Calculated properties

According to LDA, orthorhombic intermetallic TaMo₅ (space group Cmmm, no. 65) (at 5 GPa) has a theoretical band gap of 0.00 eV. According to evGW0@PBEsol, monoclinic C3 In2 N6 (space group C2/m, no. 12) (-3% uniaxial strain along [100]) has a theoretical band gap of 3.11 eV. At the DD-PBE0 level, ZnAl2O4 spinel (space group Fd-3m) (-1.5% uniaxial strain along [111]) shows a theoretical band gap of 7.33 eV. At the HSE06 level, orthorhombic barium thallium oxide (Ba₂Tl₂O₅) (space group Ima2, no. 46) shows a theoretical band gap of 0.00 eV. At the MS1 level, Mo3HfCN3 (space group P4mm) (on the lattice of Ti3HfCN3) shows a theoretical band gap of 0.00 eV. According to HSE06, rhombohedral barium yttrium oxide (Ba₃Y₄O₉) (space group R-3, no. 148) (on the lattice of Ba3In4O9) has a theoretical band gap of 5.43 eV. Experimentally, unstrained Ba3Y4O9 (R3) has a band gap of 5.59 eV (powder, diffuse reflectance). At the HSE06 level, monoclinic ordered CaHf₀.₅Zr₀.₅Sb₀.₅P₁.₅ (space group Pm, no. 6) (at 4 GPa) shows a theoretical band gap of 0.00 eV. According to GFN1-xTB (tight binding), cubic BAs (-3% uniaxial strain along [001]) has a theoretical band gap of 0.81 eV. In experiments on unstrained BAs (F-43m), the band gap is 1.8 eV (approximate value).